{"formula": "orthorhombic PtAu3", "sg": "Pmm2", "case": "neutral gold vacancy (site 1 of 3), 32-site supercell, μ_Pt at the Pt-rich limit", "xc": "SevenNet-l3i5 (machine-learned potential)", "E_form [eV]": 0.33}
{"formula": "ScPt2Zn", "sg": "I-4m2", "case": "neutral Sc-on-Pt antisite (site 2 of 2), 36-atom cell", "xc": "HSE", "density of electronic states g(E) within roughly 0.4 eV on either side of the Fermi level [states/eV per atom]": 0.259}
{"formula": "tetragonal Ta2NbRh2Co7", "sg": "P4mm", "case": "neutral tantalum on the niobium site, 48-atom supercell, elemental reference states", "xc": "TM", "remark": "doubtful: it includes the strain energy of another functional's geometry", "E_form [eV]": -0.24}
{"formula": "YRh2Sn", "sg": "P63/mmc", "xc": "HSE", "density of electronic states g(E) within roughly 0.4 eV on either side of the Fermi level [states/eV per atom]": 0.523}
{"formula": "CaPtPdGa2", "sg": "P4/nmm", "case": "(100) surface, 4.1 Å film", "xc": "r2SCAN+SOC", "work function φ [eV]": 3.79}
{"formula": "monoclinic LaY5Sb6", "sg": "C2/m", "xc": "r2SCAN+rVV10", "density of electronic states g(E) within roughly 0.4 eV on either side of the Fermi level [states/eV per atom]": 0.124}
{"formula": "tetragonal Sr3GeO5", "sg": "I4/mcm", "case": "gallium-for-germanium substitution, on 1 of 4 sublattice sites", "xc": "r²SCAN", "substitutional energy [eV]": 1.49}
{"formula": "hexagonal PbS", "sg": "P6_3/mmc", "experiment": "PbS (Fm-3m): volume 25.98 Å³/atom (200 K, diffraction)", "xc": "SOGGA", "V/N [Å3/atom]": 25.6}